When Sr2CdO3 [Immm] is calculated with hybrid DFT (HSE06), the calculated min. direct gap is 2.123 eV and the hole effective mass m_h* harmonically averaged over directions is 1.461 m_e.

When cotunnite HfO2 [Pnma] (-3% uniaxial strain along [010], other dimensions held) is calculated with vdW-DF-cx, the calculated min. direct gap is 3.080 eV. In the lab, unstrained HfO2 (phase not stated) shows a smallest direct gap of 5.9 eV.

When GaSe [P63/mmc] (on the lattice of GaS) is calculated with rVV10, the calculated min. direct gap is 1.071 eV. Measurements on unstrained GaSe (P63/mmc) find a smallest direct gap of 1.97 eV (powder, diffuse reflectance).

We ran r2SCANh on YScN2 [Pmmn] and found that its calculated min. direct gap is 1.058 eV.

When KLuPo2 [P63/mmc] is calculated with DFT (r2SCAN), the calculated min. direct gap is 1.977 eV.

We ran hybrid DFT (HSE06) on Ta2O5 [Cmmm] (biaxial ε_∥ = +3.6%, (100) plane) and found that its calculated min. direct gap is 4.041 eV, its energy difference ΔE with respect to the unstrained lattice is 54.09 meV atom⁻¹ and its average in-plane stress (σ_xx + σ_yy)/2 (tensile > 0) is 16.34 GPa. Experimentally, unstrained Ta2O5 (Amm2) has a band gap of 4.0 eV (powder, diffuse reflectance).

We ran Hartree-Fock on LiYS2 [I41/amd] (biaxial ε_∥ = +1.6%, (001) plane) and found that its calculated min. direct gap is 9.271 eV.

We ran r2SCANh on AlTe [R-3m] (biaxial ε_∥ = -1.5%, (0001) plane) and found that its calculated min. direct gap is 2.917 eV.